Calculations on KBiSn2O6 [P4/mmm, #123] with r2SCAN (remark: doubtful) yield a hole effective mass (harmonic mean over directions) of 1.616 m_e.

In the lab, BP (F-43m) shows a volume of 11.77 Å³/atom (diffraction). With r2SCAN+rVV10, we obtain for BP [P63/mmc] a mean atomic volume of 16.3 Å3/atom.

Calculations on GaAl2BP4 [Pm, #6] (-2% biaxial strain in the (001) plane) with HSE06@PBE yield a computed smallest direct gap of 1.698 eV.

Experiment gives unstrained Y2O3 (Ia-3) a volume of 14.89 Å³/atom (diffraction). With PBEsol, we obtain for A-type Y2O3 [P-3m1, #164] (+2% biaxial strain in the (10-10) plane) a mean atomic volume of 13.5 Å3/atom.

Calculations on NiAs-type NiBi with r2SCAN yield a minimum optical phonon frequency ω_min at the Γ point (imaginary modes negative) of 92.84 cm^-1.

Calculations on Cd2HfPbO6 [I4/m, #87] with mBJ yield an electron effective mass m* of 0.31 m_e.

With PBE, we obtain for TiVO4 [Cmmm, #65] (+1% uniaxial strain along [001], other dimensions held) a density of states within about 0.2 eV of the Fermi energy of 0.497 states/eV per atom, an electron spin polarization in an energy window around EF of 99.95 % and a highest spin moment of any atom of 1.096 μB.

With PBE, we obtain for HfSiO4 [Cmmm, #65] a bulk elastic modulus of 237 GPa.

Calculations on Cd4SSe2Te [P3m1, #156] (-2% biaxial strain in the (0001) plane) with PBEsol yield a strain energy of 6.274 meV per atom and a mean biaxial stress (tension positive) of -1.632 GPa.

With PBEsol, we obtain for ZnSnO3 [R32, #155] a single-crystal elastic constant C33 of 247.9 GPa, a single-crystal elastic constant C44 of 52.51 GPa, a Hill-averaged Poisson ratio of 0.352, an aggregate compressional wave velocity VP of 6.022 km/s, a S-wave velocity of the polycrystalline material of 2.880 km/s and a Debye temperature from elastic constants of 428.5 K.

Calculations on MgZnCl4 [C2/m, #12] (-1.6% biaxial strain in the (100) plane) with PBE+D3(BJ) yield a strain energy of 3.305 meV per atom and a mean biaxial stress (tension positive) of -1.557 GPa.

With PET-OMat-S (machine-learned potential), we obtain for AlBN2 [R3m] (-1% biaxial strain in the (0001) plane) a strain energy of 3.145 meV per atom and a mean biaxial stress (tension positive) of -6.037 GPa.

Calculations on Sc4InAl3N8 [C2/m] (+1% uniaxial strain along [100]) with PBE yield a maximum distance from Al to its first-shell neighbors of 2.370 Å and an average lateral strain of -0.237 %.

Calculations on SiGe [Pmma] (-1% biaxial strain in the (010) plane) with PBEsol yield a computed smallest direct gap of 0.412 eV.

Calculations on YAlGa2N4 [Cm] with HSEsol yield a computed band gap of 2.55 eV.

Calculations on Mg2HfSiO6 [R3] with PBEsol (remark: doubtful) yield a hole effective mass (harmonic mean over directions) of 2.742 m_e.